HSE06 predicts that PbGe₃Si₈ (P3m1, #156) has a DOS within ~0.4 eV of EF of 0.068 states/eV per atom.

PBEsol gives AuGeTe₄ (C2/m, #12) (remark: without LO-TO splitting) an ω_max(Γ) of 158 cm⁻¹.

PBEsol gives SrAl₂Bi₂ (P6₃/mmc, #194) a lowest zone-centre optic mode frequency (negative when imaginary) of 27.71 cm⁻¹.

MACE-MPA-0+D3(BJ) (machine-learned potential) gives ScZrTaO6 (P42nm) an average volume per atom of 12.4 Å^3/atom.

HSE06 gives SnPtS₂Se₂ (P3m1, #156) a calculated band gap Eg of 1.12 eV.

PBEsol predicts that wurtzite BeTe (+1.2% biaxial strain in the (0001) plane) has a strain energy of 2.548 meV/atom and a mean in-plane normal stress in the tension-positive convention of 1.692 GPa.

PBEsol gives WMoIrAl (F4̄3m, #216) (remark: without LO-TO splitting) an ω_max(Γ) of 314 cm⁻¹.

PET-MAD-S 1.6+D3(BJ) (machine-learned potential) predicts that LaFI₂ (P6₃/mmc, #194) has a compression modulus of 25 GPa.

optB88-vdW gives Ca₂Au₃Ga (Cm, #8) (remark: doubtful: it includes the strain energy of another functional's geometry) a formation energy per atom of -0.78 eV atom⁻¹.

PBEsol predicts that B3As2Sb (Imm2) has a calculated band gap Eg of 0.74 eV.

As measured, FeSi (P213) has a highest zone-centre phonon of 454 cm⁻¹ (cubic B20, single crystal, 4 K, far-infrared reflectivity). r2SCAN predicts that naquite (FeSi) (remark: without LO-TO splitting) has an ω_max(Γ) of 489 cm⁻¹.

vdW-DF2 predicts that Cs₃RbCa₄As₂Sb₂ (I4mm, #107) has an electron effective mass m* of 0.21 m₀.

r2SCAN+D3(BJ)-ATM gives Ca₂ThS₄ (Cmmm, #65) (-1.5% uniaxial strain along [001]) an ε(0) of 10.8.

HSE06 predicts that NbAg₂ (P6/mmm, #191) (at 12 GPa) has an average volume per atom of 16.0 Å^3/atom.

r2SCAN gives VNi (Cmmm) a lowest zone-centre optic mode frequency (negative when imaginary) of -88.57 cm⁻¹.

PBEsol predicts that PtAgCu2 (P4mm) (on the lattice of NiAgCu2) has a DOS within ~0.2 eV of EF of 0.341 states/eV per atom, an avg. Fermi velocity vF of 8.065 10⁵ m/s, a direction-averaged ωp of 7.212 eV, an unscreened plasma energy in the basal plane of 7.417 eV, a ħω_p,c of 6.784 eV and an orientation-averaged ρλ product of 8.421 10⁻¹⁶ Ω m².

In experiments on Ta0.5Nb0.5 (alloy, Im-3m), the Debye temperature is 261 K. MACE-MPA-0 (machine-learned potential) gives ordered Ta₀.₅Nb₀.₅ (Fd3̄m, #227) a longitudinal sound velocity vl (polycrystalline) of 4.000 km s⁻¹, a shear sound speed (polycrystalline) of 1.233 km s⁻¹ and an elastic-constant Debye temperature TD of 158.8 K.

r2SCAN predicts that Nb2ReZn (P4/mmm) has an average volume per atom of 16.1 Å^3/atom.

PBEsol gives GaVO₄ (I4̄, #82) an electron effective mass m* of 2.31 m₀.

vdW-DF gives SrLaPd₂Sb₂ (P3̄m1, #164) a DOS within ~0.2 eV of EF of 0.492 states/eV per atom, an arithmetic mean of the Voigt and Reuss shear moduli of 21.06 GPa, a Hill Young's modulus EH of 56.42 GPa, a stiffness matrix element C11 of 109.0 GPa, a stiffness matrix element C12 of 77.49 GPa and a stiffness matrix element C13 of 31.23 GPa.

MACE-MPA-0 (machine-learned potential) gives ordered Cd₀.₂Zn₀.₈O (R3m, #160) (+1% biaxial strain in the (0001) plane) a lowest zone-centre optic mode frequency (negative when imaginary) of 42.32 cm⁻¹.

r2SCAN predicts that CaS2 (C2/c) (remark: doubtful) has a hole effective mass mh* harmonically averaged over directions of 1.143 m₀.

PET-OMAD-S (machine-learned potential) gives Pb3SSe2 (P-3m1) a compression modulus of 49 GPa.

LDA gives Sc₂SiAl (Pmma, #51) (remark: doubtful: it includes the strain energy of another functional's geometry) a formation energy per atom of -0.56 eV atom⁻¹.

HSE06+BSE predicts that FrGaO₂ (I4̄2d, #122) (-3.6% biaxial strain in the (001) plane) has a BSE refractive index at 589 nm of 2.007.

LAK predicts that Sr₂TlTaO₆ (Fm3̄m, #225) has a formation energy per atom of -2.65 eV atom⁻¹.

PET-OMat-S (machine-learned potential) gives PdPt₂Sb₂ (R3̄m, #166) (-1% uniaxial strain along [1-100]) an average volume per atom of 20.4 Å^3/atom.

LDA predicts that MnCo₄ (I4/m, #87) (remark: doubtful) has a DOS within ~0.4 eV of EF of 1.653 states/eV per atom, a degree of spin polarisation around EF of -12.20 % and a largest single-site spin moment (m_max) of 1.220 μ_B.

r2SCAN gives Mg2ZnN2 (I4/mmm) (at 16 GPa) an average volume per atom of 10.6 Å^3/atom.

SCAN+rVV10 predicts that HgPbF₆ (R3̄, #148) (remark: doubtful: it relaxed to a cell whose proportions differ from the given one's by over 8%) has a calculated band gap Eg of 1.73 eV.

HSE06 predicts that Mg7ZnSi4 (P-43m) has a lowest zone-centre optic mode frequency (negative when imaginary) of 100.9 cm⁻¹.

optPBE-vdW predicts that Ca₂AlNbO₆ (I4/m, #87) (on the lattice of Sr2AlNbO6) has a calculated min. direct gap of 3.213 eV.